DFT results

formula & space group & functional & remark & result & measured \\
\hline
ThZnPN & P4/nmm & DFT-r2SCAN & - & theoretical band gap 0.63 eV & - \\
lanarkite-type O$_5$Pb$_2$Se & - & DFT-r2SCAN & - & formation energy -1.12 eV/atom & - \\
SnO grown at 300 °C (anion share 1) with Na at a doping level of 10^16.3 cm⁻³ & - & VASP (PBEsol) & in holes, at the solubility limit & log10 of the doping limit per cm³ 19.35 & - \\
tetragonal strontium gallium tantalate & I4/m & DFT-r2SCAN & - & volume 12.3 Å³/atom & volume 12.27 Å³/atom (298 K, diffraction) \\